Computed values

When PtEuGe₃ in No. 107 is calculated with optPBE-vdW, the largest spin moment on one atom is 6.526 μB.

We ran LDA on the (100) surface of TaRhCoZn in I-4m2 (8.0 Å film) and found that its work function is 4.50 eV.

We ran GGA-PBEsol on the (101) face of ZrGeO₄ (zirconium orthogermanate) in No. 88 (8.8 Å film) and found that its surface energy is 1.63 J/m².

We ran GGA-PBEsol on the neutral point defect Va_Rh (next to 10 Rh and 2 V) in Rh₇V in No. 225 (32-atom cell, Rh-rich) (remark: doubtful) and found that its defect formation energy is 2.40 eV.

We ran r²SCAN on Sn₄Pt₂Mn in No. 166 and found that its energy of formation is -0.42 eV per atom.

When Zn₂La₄O in No. 139 is calculated with GGA-PBEsol, the energy of formation is -0.93 eV per atom.

When the (112̄0) face of Cu₃Ni₂Pt in No. 156 (5.2 Å film) is calculated with HSE (remark: doubtful: it includes the strain energy of another functional's geometry), the surface energy is 1.58 J/m².

When Ni₃V in No. 194 is calculated with SevenNet-l3i5 (machine-learned potential), the bulk modulus is 202 GPa.

As measured, CeO2 (Fm-3m) has a mean surface energy of 0.86 J/m² (surface enthalpy, hydrated surface, averaged over facets, calorimetry on nanoparticles). We ran GGA-PBEsol on the (111) face of ceria (ceric oxide) (15.6 Å film) and found that its surface energy is 0.81 J/m².

We ran evGW0@PBEsol on the neutral point defect Se_S (site 1 of 2) in Cd₅S₂SeTe₂ in No. 8 (30-atom cell) and found that its calculated widest gap near the Fermi level is 0.953 eV and its calculated gap between filled and empty levels is 0.953 eV.

We ran r2SCAN+rVV10 on a neutral Se vacancy in CsCrSe2 in R-3m (52-atom cell) and found that its calculated widest gap near the Fermi level is 0.480 eV and its calculated gap between filled and empty levels is 0.000 eV.

When Zr₄HfSe₇Te₃ in No. 156 is calculated with MS1, the density of states within about 0.4 eV of the Fermi level is 0.205 states/eV per atom.

When the (110) face of Rh₅Y₄Sr in No. 123 (4.8 Å film) is calculated with GGA-PBEsol, the surface energy is 1.16 J/m².

When the (11-20) surface of SrGeTeO6 in P312 (10.2 Å film) is calculated with TASK, the ionization potential is 7.07 eV.

When InSrBa₂ in No. 99 is calculated with GGA-PBEsol, the density of states within about 0.4 eV of the Fermi level is 1.189 states/eV per atom.

We ran optB88-vdW on the (010) surface of La6Ru2Zn in C2/m (10.5 Å film) and found that its density of states within about 0.2 eV of the Fermi level is 1.027 states/eV per atom.

In the lab, bulk PbVO3Cl (Pnma) shows a band gap of 2.25 eV (powder, diffuse reflectance). When the (001) surface of PbVO3Cl in Pnma (10.7 Å film) is calculated with LDA, the calculated band gap is 1.78 eV.

When CuYSi₃ in No. 10 is calculated with HSE, the density of states within about 0.2 eV of the Fermi level is 0.137 states/eV per atom.

We ran r²SCAN on the (010) surface of Y3Sn7 in Cmmm (13.1 Å film) and found that its density of states within about 0.2 eV of the Fermi level is 0.603 states/eV per atom.

We ran r²SCAN on the (010) face of Mo₄W₃Ta in No. 71 (8.9 Å film) and found that its mean distance to the nearest neighbour is 2.683 Å, its distance between the film's outermost nuclei is 6.808 Å and its shortest distance between two atoms is 2.661 Å.

When pucherite (bismuth vanadium tetraoxide) is calculated with r²SCAN, the energy of formation is -2.14 eV per atom.

When the (100) face of Sn₂BeMgAs₄ in No. 82 (8.7 Å film) is calculated with r2SCAN+D3(BJ), the surface energy is 1.01 J/m².

When the (100) face of CrWB₂ in No. 109 (4.5 Å film) is calculated with GGA-PBEsol, the surface energy is 4.15 J/m².

Measurements on ScCuO2 (R-3m) find a volume of 12.75 Å³/atom (diffraction). When delafossite ScCuO2 in R-3m is calculated with r²SCAN, the volume is 12.7 Å³ per atom.

When GaCdAgSe₃ in No. 9 is calculated with HSE, the volume is 26.4 Å³ per atom.

When Cd substituting for Ti in B2 TiRu in Pm-3m (1 in 16) is calculated with HSE, the density of states within about 0.4 eV of the Fermi level is 0.183 states/eV per atom.

When the (110) face of SnOsNbLi in No. 216 (13.4 Å film) is calculated with r²SCAN, the surface energy is 2.07 J/m².

We ran HSEsol on the (110) face of CoPdAg₂F₆ in No. 2 (12.8 Å film) and found that its calculated band gap is 0.48 eV.

We ran r²SCAN on the point defect Ni_Au in AlAu₂Ca in No. 194 (6.25% Ni) and found that its density of states within about 0.4 eV of the Fermi level is 0.386 states/eV per atom.

We ran r2SCAN+D3(BJ) on a sheet of HgCdAsBr in No. 51 (1 layer) and found that its calculated smallest direct gap is 1.964 eV.

We ran r2SCAN+D3(BJ) on a sheet of VP₂S₆ in No. 146 (1 layer) and found that its work function is 6.17 eV.

We ran GGA-PBEsol on BiCu₂O₃ in No. 14 and found that its density is 8.008 g/cm³, its mean distance to the nearest neighbour is 1.934 Å, its lattice constant a is 5.905 Å, its lattice constant b is 5.740 Å, its lattice constant c is 11.02 Å and its β of the conventional cell is 121.5 °.